We ran GGA-PBEsol on NaAg2Cl3 (space group I4/mmm, tetragonal) and found that its V/N is 20.6 A^3/atom.
We ran r²SCAN on Nb2VO6 (space group C2/m, monoclinic) and found that its V/N is 12.4 A^3/atom.
When CoPt8 (space group I4/mmm, tetragonal) is calculated with GGA-PBEsol, the V/N is 14.6 A^3/atom.
When NaSrBO3 (space group C2/m) is calculated with GGA-PBEsol, the V/N is 12.1 A^3/atom.
When Li3AgCd2Ge2Se6Te2 (space group P1, triclinic) is calculated with GGA-PBEsol, the V/N is 25.7 A^3/atom.
When CdZrBi (space group P4/nmm, tetragonal) is calculated with BEEF-vdW, the V/N is 26.2 A^3/atom.
We ran HSE on V5Mo (space group Cmmm, orthorhombic) and found that its V/N is 13.4 A^3/atom.
When YFe6Si6 (space group P6/mmm, hexagonal) is calculated with GGA-PBEsol, the V/N is 12.2 A^3/atom.
When Pb2TeSe (space group Pmma, orthorhombic) is calculated with GGA-PBEsol, the V/N is 31.4 A^3/atom.
When AlGaSbAs (space group Cmmm, orthorhombic) is calculated with r²SCAN, the V/N is 27.3 A^3/atom.
We ran r²SCAN on ScBN2 (space group P3m1, trigonal) and found that its V/N is 10.2 A^3/atom.
We ran DFT-LDA on GaP (gallium(III) phosphide) (space group P4_2/mnm, tetragonal) and found that its V/N is 21.0 A^3/atom. In experiments on GaP (F-43m), the volume is 20.24 Å³/atom (diffraction).
When ZrFePd4 (space group F-43m, cubic) is calculated with r²SCAN, the V/N is 16.4 A^3/atom.
We ran GGA-PBEsol on YIn2N3 (space group Immm, orthorhombic) and found that its V/N is 13.2 A^3/atom.
We ran PET-MAD-S 1.6 (machine-learned potential) on VP4 (vanadium tetraphosphide) (space group C2/c, monoclinic) and found that its V/N is 15.7 A^3/atom.
When MoRu3Al2 (space group Cmmm, orthorhombic) is calculated with OFR2, the V/N is 13.7 A^3/atom.
When InGaAs2 (space group Pmc2_1, orthorhombic) is calculated with r²SCAN, the V/N is 25.5 A^3/atom.
We ran GGA-PBEsol on La2ScZn (space group P4mm) and found that its V/N is 26.0 A^3/atom.
We ran SevenNet-0 (machine-learned potential) on Y3Sn7 (space group Cmmm, orthorhombic) and found that its V/N is 26.5 A^3/atom.
When Cd4SeS2Te (space group Cm, monoclinic) is calculated with Stillinger-Weber (force field), the V/N is 27.7 A^3/atom.
When AgIn5Sb (space group I4mm, tetragonal) is calculated with GGA-PBEsol, the V/N is 24.2 A^3/atom.
We ran GGA-PBEsol on Heusler ZrCu2In and found that its V/N is 15.9 A^3/atom. Experiment gives it a volume of 16.15 Å³/atom (diffraction).
We ran r²SCAN on CaMg2CdTe4 (space group I4/mmm) and found that its V/N is 28.6 A^3/atom.
We ran GGA-PBEsol on CoNiCu2 (space group C2/m, monoclinic) and found that its V/N is 10.9 A^3/atom.
When SrLaCu2Ga12 (space group I4/mmm, tetragonal) is calculated with GGA-PBEsol, the V/N is 18.4 A^3/atom.
When Pt4SeS3 (space group Pm-3m, cubic) is calculated with GGA-PBEsol, the V/N is 16.0 A^3/atom.
We ran GGA-PBEsol on Li3LaAs2 (space group P-3m1) and found that its V/N is 18.6 A^3/atom.
When HfZr2N (space group Cmc21) is calculated with MACE-MPA-0 (machine-learned potential), the V/N is 17.9 A^3/atom.
We ran r²SCAN on KHfO3 (space group C2/m, monoclinic) and found that its V/N is 14.2 A^3/atom.
We ran SevenNet-l3i5 (machine-learned potential) on LiCu3 (space group R-3m) and found that its V/N is 11.9 A^3/atom.
When Y8FeGa2 (space group C2/m, monoclinic) is calculated with r²SCAN, the V/N is 26.3 A^3/atom.
We ran MACE-MPA-0+D3(BJ) (machine-learned potential) on Mo5Se9Te (space group Cm, monoclinic) and found that its V/N is 20.7 A^3/atom.